Simulation summary

With revPBE0, we obtain for Al2 Ba1 Mn2 O8 (P-3) a highest spin moment of any atom of 2.745 μB.
Calculations on Cu5 Ni7 (P3m1) with BLYP (remark: doubtful: it includes the strain energy of another functional's geometry) yield an E_f of 0.1 eV/atom.
With HSE06+BSE, we obtain for BSF (Amm2) an electron–hole binding energy of the lowest direct excitonic state of 1.648 eV and an E_opt (first bright exciton) of 2.410 eV.
Calculations on 4H-germanium (P6_3/mmc) (ε = +3% along [0001], all other strain components zero) with SOGGA yield an energy difference ΔE with respect to the unstrained lattice of 8.187 meV/atom and a tension-positive uniaxial stress of 4.108 GPa.
Calculations on Fe2I5Br (Cm) with HSE06 (remark: doubtful) yield a conduction-band effective mass of 1.42 m₀.
Calculations on Al4 N3 P1 (Amm2) with PBEsol yield an E_f of -1.0 eV/atom.
Calculations on Y2Pt4CdGa (P-3m1) with PET-OMat-S (machine-learned potential) yield a bulk modulus of 119 GPa.
With rVV10, we obtain for C5H3ClN2O2 (P1) (under an applied pressure of 8 GPa) a lowest zone-centre optic mode frequency (negative when imaginary) of 93.96 cm⁻¹.
With LDA, we obtain for Cu1 Mn1 Zr2 (Immm) (remark: doubtful: it includes the strain energy of another functional's geometry) an energy relative to the P4/mmm ordering with 33% unlike pairs of 19.40 meV/atom.
Calculations on Ba2GdSbO6 (Fm-3m) with r2SCAN yield an atomic volume of 15 A^3/atom.
Calculations on Cd2 Ga1 Li1 Se4 (I-4) with LDA yield a conduction-band effective mass of 0.13 m₀.
Calculations on Ge1 Pd1 Pt3 Si3 (R3m) with r2SCAN-L yield an E_f of -0.4 eV/atom.
With rev-vdW-DF2, we obtain for O4 Pt1 Ti1 (P2/m) a R at 589 nm of 34.28 %, a refractive index at 589 nm of 3.688, an extinction coefficient at 589 nm of 0.686, a refractive index at 193 nm of 2.284 and an extinction coefficient at 193 nm of 1.917.
Calculations on Cu2Se (P-3m1) with r2SCAN+rVV10 yield a DOS near EF (about ±0.2 eV) of 0.416 states/eV per atom.
Calculations on Pd2 W3 (I4/mmm) (+3% isotropic strain within the (110) plane) with LDA yield a DOS near EF (about ±0.2 eV) of 0.778 states/eV per atom.
Calculations on C7H5P (Pc) with rVV10 yield an E_f of 0.1 eV/atom.
With LDA, we obtain for Nb2 Pt2 S10 V1 (P-3m1) a calculated E_gap of 0.0 eV.
Calculations on B2 Ge1 Mn1 O6 (R-3) (magnetic ordering: ferromagnetic) with PBEsol (remark: doubtful) yield a hole effective mass (harmonic mean over directions) of 3.281 m₀.
Calculations on Au1 Ga1 Ti1 (P-6m2) with PBEsol yield a ΘD (elastic) of 323.7 K.
With LDA, we obtain for Ge3 Se8 Sr2 (C2/m) (under an applied pressure of 4 GPa) a DOS near EF (about ±0.4 eV) of 0.325 states/eV per atom.
With r2SCAN, we obtain for C1 Si7 (P-4m2) (uniaxially strained by +1.5% along [110]) an atomic volume of 17 A^3/atom.
With PBEsol, we obtain for Al1 In2 N3 (P3m1) (uniaxially strained by +0.5% along [0001]) a hole effective mass (harmonic mean over directions) of 0.207 m₀, an energy difference ΔE with respect to the unstrained lattice of 0.211 meV/atom and a tension-positive uniaxial stress of 1.219 GPa.
With r2SCAN, we obtain for Ca1 Mn2 O5 (Pmmn) a highest spin moment of any atom of 2.689 μB.
Calculations on inverse Heusler Fe2CoGe with PBEsol yield an a of 5.632 Å, a theoretical density of 9.044 g/cm³, an average distance from each atom to its closest neighbor of 2.439 Å, a minimum distance from Co to its nearest neighbors of 2.439 Å and a largest Co–ligand distance in the first coordination shell of 2.439 Å. In the lab, it shows a = 5.78 Å (polycrystal, 295 K, X-ray diffraction).
Calculations on C5H5FBrN (P2_1/m) (under an applied pressure of 3 GPa) with rVV10 yield an atomic volume of 10 A^3/atom.
Calculations on Ca2 Ga1 Ir1 O6 (C2/m) (+1.5% equibiaxial strain in (010), other strain components zero) with MACE-MPA-0 (machine-learned potential) yield an energy difference ΔE with respect to the unstrained lattice of 5.627 meV/atom and an average of the two in-plane principal stresses (tension taken as positive) of 4.958 GPa.
With r2SCAN, we obtain for Ag1 Cl3 Mg1 (R-3) an a of 6.510 Å, a cell parameter along the c axis of 18.14 Å, a theoretical density of 3.570 g/cm³, an average distance from each atom to its closest neighbor of 2.521 Å and a shortest interatomic distance involving Ag of 2.628 Å.
With r2SCAN, we obtain for Cd5 Sc4 Ti1 (P4/mmm) a bulk modulus of 76 GPa.
Calculations on Pt1 S8 Sn2 Ta1 (P2/m) with r2SCAN+rVV10 yield a minimum distance from Sn to its nearest neighbors of 2.545 Å and a largest Sn–ligand distance in the first coordination shell of 2.555 Å.
With r2SCAN, we obtain for Cr1 La2 Mg1 O6 (R-3) (-0.8% isotropic strain within the (0001) plane) a DOS near EF (about ±0.2 eV) of 0.507 states/eV per atom, a spin polarization near the Fermi level of 100 %, a highest spin moment of any atom of 2.031 μB, an energy difference ΔE with respect to the unstrained lattice of 1.786 meV/atom and an average of the two in-plane principal stresses (tension taken as positive) of -2.845 GPa.
With r2SCAN+SOC, we obtain for Al2W2O7 (C2/m) (at 2.5 GPa) a DOS near EF (about ±0.4 eV) of 0.250 states/eV per atom.
With evGW0@PBEsol, we obtain for As1 S2 (C2/m) a calculated lowest direct bandgap of 1.945 eV.